tetragonal MgPb<sub>4</sub>SSe<sub>4</sub> (space group I4/m) / PBEsol / harmonic average of the effective mass of holes over crystal directions: 0.183 mₑ
tetragonal ZrVCu<sub>2</sub>Sn<sub>4</sub> (space group P4mm) / HSE12s / theoretical electronic band gap: 0.0 eV
monoclinic HfPd<sub>2</sub>Se<sub>6</sub> (space group C2/m), -2% biaxial strain in the (010) plane / r²SCAN / D(E) averaged from about 0.2 eV below to about 0.2 eV above E<sub>F</sub>: 0.122 states/eV per atom
monoclinic TiMo<sub>3</sub>SSe<sub>7</sub> (space group Pm) / vdW-DF2 / atomic volume: 23 Å³ per atom
C7H8O2Te (space group P-1) / LDA / theoretical E<sub>g</sub> (direct): 1.930 eV
cubic LiMn<sub>3</sub>C (space group Pm-3m) / SevenNet-l3i5 (machine-learned potential) / Hill-averaged shear modulus G<sub>H</sub>: 60.28 GPa / isotropic Young's modulus in the Voigt–Reuss–Hill (VRH) scheme: 163.0 GPa / elastic modulus C<sub>11</sub>: 283.6 GPa / elastic modulus C<sub>12</sub>: 133.1 GPa / elastic modulus C<sub>44</sub>: 51.95 GPa / Hill-averaged Poisson ratio: 0.352
rhombohedral In<sub>6</sub>AlAs<sub>6</sub>P (space group R3m), -2% biaxial strain in the (0001) plane / PET-MAD-S 1.6 (machine-learned potential) / atomic volume: 26 Å³ per atom
tetragonal HgMg<sub>4</sub>S<sub>5</sub> (space group I-4), +1.5% uniaxial strain along [110] / TASK / theoretical electronic band gap: 3.8 eV
CdZn5SSe5 (space group P3m1), -2.4% uniaxial strain along [11-20], other dimensions held / MACE-MPA-0 (machine-learned potential) / strain energy per atom: 4.085 meV/atom / uniaxial normal stress (compression negative): -2.296 GPa
orthorhombic Fe<sub>4</sub>Pt<sub>3</sub>Ni (space group Pmmm) / GAM / D(E) averaged from about 0.2 eV below to about 0.2 eV above E<sub>F</sub>: 0.724 states/eV per atom / spin polarization P close to the Fermi level: -64.79 % / maximum local spin moment: 3.184 μ_B
monoclinic Co<sub>3</sub>AlNi<sub>4</sub> (space group P2/m) / PBEsol / E<sub>form</sub>: -0.1 eV/atom
trigonal La<sub>3</sub>LuSc<sub>2</sub>O<sub>9</sub> (space group P3m1) / DD-PBE0 / theoretical electronic band gap: 4.8 eV
A15 V<sub>3</sub>Au (space group Pm-3n) / CHGNet 0.3.0 (machine-learned potential) / atomic volume: 15 Å³ per atom [measured: V3Au (Pm-3m): volume 15.57 Å³/atom (diffraction)]
rhombohedral Ru<sub>2</sub>CoNi<sub>2</sub>Al<sub>3</sub> (space group R3m), +3% uniaxial strain along [1-100] / PET-OMat-S (machine-learned potential) / atomic volume: 13 Å³ per atom
monoclinic Os<sub>3</sub>Pd<sub>4</sub> (space group C2/m), on the lattice of Fe3Pd4 / PBEsol / θ<sub>D</sub>^el: 437.3 K
trigonal Rh<sub>2</sub>Mg<sub>3</sub> (space group P-3m1) / LDA / D(E) averaged from about 0.2 eV below to about 0.2 eV above E<sub>F</sub>: 0.376 states/eV per atom